{"compound": "NiCu3O6", "space_group": "Cmmm", "system": "(021) slab", "method": "r2SCAN", "γ_surf [J/m2]": 1.18}
{"compound": "Zr3NaTe6", "space_group": "P-3m1", "method": "r2SCAN+rVV10", "modulus of rigidity [GPa]": 22, "Young's modulus [GPa]": 55}
{"compound": "CdSnAsP", "space_group": "I212121", "method": "r2SCAN+rVV10", "formation enthalpy [eV atom⁻¹]": -0.17}
{"compound": "Pt3Rh2Se10", "space_group": "C2/m", "system": "(001) surface", "method": "r2SCAN+rVV10", "γ_surf [J/m2]": 0.33}
{"compound": "EuGaSn", "space_group": "P63/mmc", "method": "r2SCAN", "K_0 [GPa]": 46}
{"compound": "MgP2N4", "space_group": "I-4", "method": "r2SCAN+rVV10", "K_0 [GPa]": 158}
{"compound": "Be3Pd", "space_group": "I4/mmm", "system": "(213) slab", "method": "r2SCAN", "γ_surf [J/m2]": 2.01}
{"compound": "PbPo", "space_group": "Fm-3m", "method": "HSE06 with spin-orbit coupling", "SOC-included electronic gap at the HSE06 level [eV]": 0.00, "E_inv (HSE06, negative for inverted bands) [eV]": -0.51}
{"compound": "Hf7AlSr8N16", "space_group": "C2/m", "method": "r2SCANh", "V/N [A^3/atom]": 14.1}
{"compound": "FeTa2S6", "space_group": "P-31m", "method": "r2SCAN+rVV10", "density [g/cm^3]": 5.71, "formation energy ΔE_cp relative to the most competing phases [meV/atom]": 57, "E_coh [eV atom⁻¹]": 5.39, "electronic density of states at the Fermi level N(E_F) [per eV per atom]": 0.39}
{"compound": "RhYGe2", "space_group": "Immm", "system": "(001) slab", "method": "r2SCAN", "γ_surf [J/m2]": 1.30}
{"compound": "full-Heusler GaMnCo2", "method": "r2SCAN", "density [g/cm^3]": 8.81, "formation energy ΔE_cp relative to the most competing phases [meV/atom]": -1, "E_coh [eV atom⁻¹]": 4.09, "electronic density of states at the Fermi level N(E_F) [per eV per atom]": 0.59}
{"compound": "Pt3CaO6", "space_group": "Cmmm", "method": "HSE06", "theoretical smallest direct gap [eV]": 1.15, "density [g/cm^3]": 10.24, "formation energy ΔE_cp relative to the most competing phases [meV/atom]": -34}
{"compound": "LaBN2", "space_group": "P-1", "method": "r2SCAN", "magnetic moment [μB per atom]": 0.00}
{"compound": "RhMg2", "space_group": "I4/mmm", "system": "helium interstitial defect (He_i)", "method": "r2SCAN", "binding energy of a single interstitial He atom [eV]": -2.14, "excess volume of the cell with one added He atom over the pristine cell [Å³]": 14.5}
{"compound": "Te2SeO7", "space_group": "Pmn21", "method": "r2SCAN (on a learned potential's structures, which DFT didn't relax again where its forces were small, with any size correction from that potential's own relaxations)", "E_m (Cu_i, lowest-barrier path) [eV]": 0.556}
{"compound": "KPaO3", "space_group": "Pm-3m", "method": "r2SCAN", "ε_elec from r2SCAN": 4.11}
{"compound": "Zr3Rb2Te6", "space_group": "C2/m", "system": "(001) slab", "method": "r2SCAN", "r2SCAN energy change on adsorption of N2 without dissociation [eV]": -0.12}
{"compound": "half-Heusler PdMnSb", "space_group": "F-43m", "method": "r2SCAN", "V/N [A^3/atom]": 19.9, "observed": "volume = 20.16 Å³/atom (diffraction)"}
{"compound": "Mo2Ta", "space_group": "I4/mmm", "method": "r2SCAN", "lowest E_f (antisite pair) [eV]": 0.44}
{"compound": "PaInO4", "space_group": "I41/amd", "system": "(112) slab", "method": "r2SCAN", "γ_surf [J/m2]": 0.88}
{"compound": "Gd2S3-type Sc2O3", "system": "without spin polarization", "method": "r2SCAN", "K_0 [GPa]": 180, "observed": "Sc2O3 (Ia-3): bulk modulus = 154 GPa"}
{"compound": "Ti2LaN2", "space_group": "Immm", "system": "neutral nitrogen-site vacancy (V_N)", "method": "r2SCAN", "M_tot(with vacancy) − M_tot(pristine) [μB]": 0.55}
{"compound": "BaCa3Ti4O12", "space_group": "P4/mmm", "method": "r2SCAN", "density [g/cm^3]": 4.52, "formation energy ΔE_cp relative to the most competing phases [meV/atom]": 55, "E_coh [eV atom⁻¹]": 6.44}
{"compound": "MoTaO4", "space_group": "Cmmm", "method": "r2SCAN+U", "density [g/cm^3]": 7.87, "formation energy ΔE_cp relative to the most competing phases [meV/atom]": 30}
{"compound": "LuGaB2O6", "space_group": "R-3", "system": "(2-1-16) slab", "method": "r2SCAN", "γ_surf [J/m2]": 1.09}
{"compound": "CuIn3As2Se2", "space_group": "P-4m2", "method": "r2SCAN+rVV10", "degree of elongation of the equilibrium particle shape": 1, "equilibrium morphology flatness": 1.75, "Wulff area fraction of the main facet family [%]": 41, "average surface energy of the equilibrium crystal shape [J/m2]": 0.56, "formation energy E_f of 5 nm NPs [eV atom⁻¹]": -0.312, "sphericity of the Wulff shape": 0.87}
{"compound": "antiperovskite SnCa3O", "method": "r2SCAN+rVV10", "modulus of rigidity [GPa]": 53, "Young's modulus [GPa]": 125}
{"compound": "CsKSnBi", "space_group": "Pbcm", "system": "(010) surface", "method": "r2SCAN+rVV10", "γ_surf [J/m2]": 0.32}
{"compound": "LiMgPdSn-type CoFeVSi", "method": "r2SCAN", "formation enthalpy [eV atom⁻¹]": -0.41}
{"compound": "Sn8CrBa15Te24", "space_group": "P1", "method": "HSEsol", "density [g/cm^3]": 5.38, "formation energy ΔE_cp relative to the most competing phases [meV/atom]": 72}
{"compound": "Nb2NiO6", "space_group": "P42/mnm", "method": "r2SCAN+U", "degree of elongation of the equilibrium particle shape": 1.22, "equilibrium morphology flatness": 1, "Wulff area fraction of the main facet family [%]": 25, "average surface energy of the equilibrium crystal shape [J/m2]": 1.17, "formation energy E_f of 5 nm NPs [eV atom⁻¹]": -2.516, "sphericity of the Wulff shape": 0.96}